Computed values

formula	space group	case	functional	remark	result	lab value
Co2 Ta1 W2	I4/mmm	-	EAM (force field)	without LO-TO splitting	ω$_{max}$(Γ) 224 cm-1	-
O8 Ti3 Zr1	C222	+0.8% equibiaxial strain in (010)	PET-MAD-S 1.6+D3(BJ) (machine-learned potential)	-	energy relative to the unstrained structure 1.336 meV atom⁻¹; mean in-plane normal stress in the tension-positive convention 2.204 GPa	-
Cd1 O2 Sn1	P4mm	using the ZnSnO$_{2}$ cell parameters	r2SCAN+rVV10	-	theoretical smallest valence-to-conduction band gap at the same k-point 1.227 eV	-
Ge2 S3 Se5 Sn2	-	2D form, in-plane ε$_{xx}$ = ε$_{yy}$ = +1.2%	PBEsol	-	mean nearest-neighbour distance 2.521 angstrom; distance between the outermost atomic planes 3.092 angstrom; shortest bond length from S to its first coordination sphere 2.436 angstrom; maximum first-shell S–neighbour separation r$_{max}$ 2.591 angstrom	-
BaCaMg2Zn2	Amm2	+2% biaxial strain in the (100) plane	PBE	-	a-axis length 9.548 angstrom; lattice parameter b 6.361 angstrom; unit-cell parameter c 10.75 angstrom; crystal density 3.631 g/cc; mean nearest-neighbour distance 3.058 angstrom; shortest bond length from Mg to its first coordination sphere 2.888 angstrom	-
La7 Rh3	P6$_{3}$mc	-	r2SCAN	-	E$_{form}$ -0.58 eV per atom	-
As1 Ga6 N5	P31m	-	PBE	-	a-axis length 5.816 angstrom; unit-cell parameter c 5.460 angstrom; crystal density 5.848 g/cc; mean nearest-neighbour distance 2.016 angstrom; shortest bond length from N to its first coordination sphere 1.956 angstrom; maximum first-shell N–neighbour separation r$_{max}$ 2.069 angstrom	-
S1 Se1 Zn2	P$\bar{4}$m2	-1.5% equibiaxial strain in (110)	PBE	-	static relative permittivity 9.9	-
Ag5 Cu2 In3	Pm	-1.5% equibiaxial strain in (001)	PBE	-	density of electronic states g(E) within roughly 0.2 eV on either side of the Fermi level 0.337 states/eV per atom; energy relative to the unstrained structure 2.187 meV atom⁻¹; mean in-plane normal stress in the tension-positive convention -1.305 GPa	-
Ga1 In1 P2	P3m1	-	PBE	-	crystal density 4.332 g/cc; mean nearest-neighbour distance 2.450 angstrom; a-axis length 4.042 angstrom; unit-cell parameter c 13.36 angstrom; mean distance between the phosphorus site and the 4 closest atoms 2.486 angstrom	-
wurtzite cadmium telluride	-	-	PBEsol	-	elastic stiffness c33 71.97 GPa; elastic stiffness c44 11.86 GPa; polycrystalline Poisson's ratio ν (Hill average) 0.348; v$_{L}$ (polycrystal) 3.211 km/s; speed of sound (shear waves, polycrystal) 1.551 km/s; Debye temperature (elastic) 160.3 K	CdTe (F-43m): Debye temperature = 158 K; CdTe (zincblende, F-43m): Poisson's ratio = 0.41, longitudinal speed of sound = 3.4 km/s (300 K), transverse speed of sound = 1.7 km/s (300 K)
B4 Co4 Dy1	P4$_{2}$/nmc	-	PBE	-	volume per atom 9.7 Å³ per atom	-
Cd1 S2 Zn1	P6$_{3}$mc	-	WC	-	m$_{h}$* (harmonic average over directions) 0.371 m_e	-
Ga3P2As	P3m1	-	r2SCAN+rVV10	-	volume per atom 20.9 Å³ per atom	-
As1 In2 P1	P$\bar{4}$m2	-	GW (G0W0@PBE)	-	theoretical smallest valence-to-conduction band gap at the same k-point 0.636 eV	-
LiPb	Pmmn	-	PBE+D3(BJ)	-	density of electronic states g(E) within roughly 0.4 eV on either side of the Fermi level 0.356 states/eV per atom	-
TiRu2Al	P4/mmm	+3% uniaxial strain along [001]	LDA	without LO-TO splitting	ω$_{max}$(Γ) 343 cm-1	-
ZrSnSe4	P-3m1	-2% biaxial strain in the (0001) plane	PBE	doubtful: the gap is so narrow that the bands may be crossed or inverted	theoretical smallest valence-to-conduction band gap at the same k-point 0.866 eV	-
simple cubic antimony	-	external pressure of 0.5 GPa	PBE	-	elastic stiffness c44 9.43 GPa	-
monoclinic InSe	C2/m	-	GW (G0W0@PBE)	-	theoretical smallest valence-to-conduction band gap at the same k-point 1.826 eV	InSe (layered): smallest direct gap = 1.42 eV (optical)
GeBiSbS4	R3m	-	SCAN	doubtful: the gap is so narrow that the bands may be inverted	conduction-band effective mass 0.64 m_e	-
skutterudite rhodium triantimonide	-	-	LDA	-	a-axis length 9.200 angstrom; crystal density 7.987 g/cc; mean nearest-neighbour distance 2.593 angstrom; shortest bond length from Sb to its first coordination sphere 2.593 angstrom; maximum first-shell Sb–neighbour separation r$_{max}$ 2.959 angstrom	a = 9.232 Å (skutterudite, 298 K), density = 7.9 g/cm³ (skutterudite, 298 K, X-ray density)
BC8 germanium	-	-	PBE	-	volume per atom 22.0 Å³ per atom	Ge (Fd-3m): volume = 22.63 Å³/atom (298 K, diffraction)
Hf3 S8 Zr1	C2/m	+1% [001] uniaxial strain	HSE06@PBE	-	theoretical band gap 1.71 eV	-